LaY3Mg2 [P4/mmm] | r2SCAN | Vzz at the Mg nucleus: 0.05 ×10²¹ V/m²
LaCu2O4 [I41/a] | r2SCAN | net magnetization: 0.00 μB per atom
MnSn2S4 [Cmmm] | r2SCAN + SOC | Mn orbital moment for magnetization along the b axis: 0.002 μB | mL(Mn) with spins along the a direction: 0.003 μB
SrIrF6·2H2O [P21/c] | r2SCAN | magnitude of the spin contribution to the iridium magnetic moment in the presence of SOC: 0.09 μB | total spin moment M_spin with spin–orbit coupling (SOC): 0.15 μB per formula unit
IrGaGe2 [Cmcm] | r2SCAN | Vzz at the Ir nucleus: 4.51 ×10²¹ V/m² | asymmetry parameter η of the Ir EFG tensor: 0.23 | magnitude of the Ir quadrupole coupling constant: 89.0 MHz | Ir NQR frequency ν_NQR (highest line): 44.9 MHz
Hf4Co2IrCu [R-3m] | r2SCAN | magnitude of the Ir quadrupole coupling constant: 30.4 MHz | Ir NQR frequency ν_NQR (highest line): 15.2 MHz
MAX-phase Ti2AlN(0001) deposited on monoclinic B4C(010) | r2SCAN+rVV10 | interface dipole potential step ΔV: -0.32 eV
IrPd8Pt2 [C2/m] | r2SCAN + SOC | orbital magnetic moment of iridium with spins along [1 0 −4]: 0.236 μB | orbital magnetic moment of platinum with spins along [1 0 −4]: 0.105 μB | Ir orbital moment for magnetization along the b axis: 0.232 μB | Pt orbital moment for magnetization along the b axis: 0.134 μB
SnTe3O8 [Ia-3], Te on Sn's site, in the growth that favours it most | r2SCAN with HSE06 band edges (remark: further charges may be stable) | defect formation energy at mid-gap: 0.80 eV
tetragonal AgInS2 | r2SCAN | polaronic hole mass: 0.72 m_e
Bi2Ge3Se6 [R3m] | HSE06 + SOC | Sa (undoped, 300 K): -1 μV/K | Sa (undoped, 600 K): -5 μV/K | Seebeck coefficient Sc of the undoped material at 300 K: -13 μV/K | Seebeck coefficient Sc of the undoped material at 600 K: -15 μV/K | Seebeck coefficient Sc of the undoped material at 900 K: -7 μV/K
Na2AuSb2 [C2/m] | r2SCAN+rVV10 | Vzz at the Au nucleus: 17.8 ×10²¹ V/m² | asymmetry parameter η of the Au EFG tensor: 0.71 | magnitude of the Au quadrupole coupling constant: 235 MHz | Au NQR frequency ν_NQR (highest line): 127 MHz
C49 ZrSi2(010) deposited on cubic BaTe(100) | r2SCAN+rVV10 (remark: this method failed a lab check: work of separation) | interfacial work of separation: 0.81 J/m2
AuBS2 [C2/c], Mössbauer signal from 197Au nuclei | r2SCAN+rVV10 | quadrupolar splitting for Au: -4.64 mm/s | Vzz at the Au nucleus: -43.7 ×10²¹ V/m² | asymmetry parameter η of the Au EFG tensor: 0.07
Mg5MnSb4 [P3m1] | r2SCAN+rVV10 | vibrational Helmholtz energy A_vib at 200 K: 0.0 meV atom⁻¹
Li2SrMnBr6 [R3] | r2SCAN + SOC | magneto-crystalline anisotropy energy density K_MCA: 0.0002 MJ/m³ | E_MAE: 0.0004 meV per magnetic atom
ferroelectric LiNbO3 [R3c], iron replacing niobium (Fe_Nb), in the growth environment that most promotes this defect | r2SCAN with HSE06 band edges (remark: further charges may be stable) | defect formation energy at mid-gap: 1.58 eV
SrCaMgSbAs [Cmc21], arsenic monovacancy (V_As) | DD-RSH-CAM | double donor level (2+/1+) above Ev: 0.24 eV | double donor level (2+/1+) below Ec: 1.46 eV | donor level (1+/0) above Ev: 1.36 eV | donor level (1+/0) below Ec: 0.34 eV
LaHf2Fe9 [R-3m] | r2SCAN + SOC | lanthanum orbital moment m_orb for S ∥ c: -0.004 μB | hafnium orbital moment m_orb for S ∥ c: -0.061 μB | mL(La) with spins along the a direction: -0.014 μB | mL(Hf) with spins along the a direction: -0.053 μB
Na3Hg2IrO6 [C2/m] | r2SCAN | magnitude of the Ir quadrupole coupling constant: 205 MHz | Ir NQR frequency ν_NQR (highest line): 103 MHz
AgAuS2 [P21/c], 197Au Mössbauer spectrum | r2SCAN | quadrupolar splitting for Au: 2.69 mm/s | Vzz at the Au nucleus: 25.0 ×10²¹ V/m² | asymmetry parameter η of the Au EFG tensor: 0.29
Tl2FePd3S6 [P-3m1] | r2SCAN + SOC | magneto-crystalline anisotropy energy density K_MCA: 0.026 MJ/m³ | E_MAE: 0.041 meV per magnetic atom
BaBiAuTe3 [P21/m], Mössbauer signal from 197Au nuclei | r2SCAN+rVV10 | quadrupolar splitting for Au: 0.77 mm/s | Vzz at the Au nucleus: 6.62 ×10²¹ V/m² | asymmetry parameter η of the Au EFG tensor: 0.79
MgVSn4 [I4/mcm] | r2SCAN + SOC | E_MAE: 1.7 meV per magnetic atom
VWO4 [Cmcm] | r2SCAN+U | E_f: -2.33 eV atom⁻¹
Ba2PtAu2 [C2/m] | r2SCAN | Vzz at the Pt nucleus: 23.0 ×10²¹ V/m² | asymmetry parameter η of the Pt EFG tensor: 0.21
Ba2BiInSe5 [Cmc21], manganese replacing indium (Mn_In) | r2SCAN+rVV10 with HSE06 band edges | acceptor level (0/1-) above Ev: 0.45 eV | acceptor level (0/1-) below Ec: 1.33 eV
MgNb2O4 [Pbcm] | HSE06 + SOC | thermopower S (undoped, T = 900 K): 319 μV/K
CsAu3Se2 [P-3m1] | r2SCAN+rVV10 | magnitude of the Au quadrupole coupling constant: 546 MHz | Au NQR frequency ν_NQR (highest line): 274 MHz
B2 ScPt [Pm-3m] | PBE0 | E_f: -1.33 eV atom⁻¹ [observed: formation enthalpy -209.6 kJ/mol]
Co3Ni12Ir [P4/mmm], Mössbauer signal from 193Ir nuclei | r2SCAN | quadrupolar splitting for Ir: -0.55 mm/s | Vzz at the Ir nucleus: -3.59 ×10²¹ V/m² | asymmetry parameter η of the Ir EFG tensor: 0.00
K2Cu2NpTe4 [C2/m] | r2SCAN+rVV10 shifted to the HSE06 gap | direct absorption edge (α = 10 μm⁻¹): 1.65 eV | direct contribution to the absorption coefficient at 589 nm: 15 per μm | ideal solar conversion efficiency of a 0.5 micron thick PV cell without phonon-assisted absorption: 14.7 %